Computed values

| formula | space group | method | result |
|---|---|---|---|
| Te6Br2Cl2 | P-1 | r2SCAN+D4 | ΔH_f -0.27 eV/atom |
| TlAu3S2 | P-3m1 | HSE | cell volume per atom 28.1 Å3/atom |
| Sc2Au | Pnma | r²SCAN | shear modulus of elasticity 36 GPa; Young's modulus (Y) 95 GPa |
| FeTiCl5 | C2/m | r2SCAN+U+rVV10 | density 2.89 g cm⁻³; signed distance to the hull of all other phases (positive above) 5 meV atom⁻¹ |
| Na2NiTe2 | C2/m | r2SCAN+rVV10 | calculated energy gap 0.38 eV |
| BaAl2Se4 | Cccm | r²SCAN | calculated lowest direct bandgap 3.66 eV |
| Mn2TiO5 | Cmc2_1 | r2SCAN+U | cell volume per atom 11.5 Å3/atom |
| Na2AuSb | Cmcm | r²SCAN | density 5.90 g cm⁻³; signed distance to the hull of all other phases (positive above) -67 meV atom⁻¹; cohesive energy per atom 2.58 eV/atom |
| MnSnO4 | P2/c | a Pourbaix diagram (r2SCAN+U, with tabulated energies of ions and oxides) | max. dissolved or volatilized atom fraction (O and H not counted, pH 0, E = 1.23 to 1.8 V) 50 %; volume of O-bearing solid corrosion products normalised to the parent volume where the parent is least stable in the 1.23 to 1.8 V window at pH 0 0.6; max. ΔG_pbx (pH 0, 1.23 to 1.8 V) 0.16 eV/atom |
| MnCu2Zn | F-43m | r²SCAN | net spin moment 0.96 μ_B/atom |
| Rb2K2BeAs2 | R-3m | r2SCAN+rVV10 | net spin moment 0.00 μ_B/atom |
| Hg2HfI5Cl | P1 | vdW-DF3-opt2 | ΔH_f -0.70 eV/atom |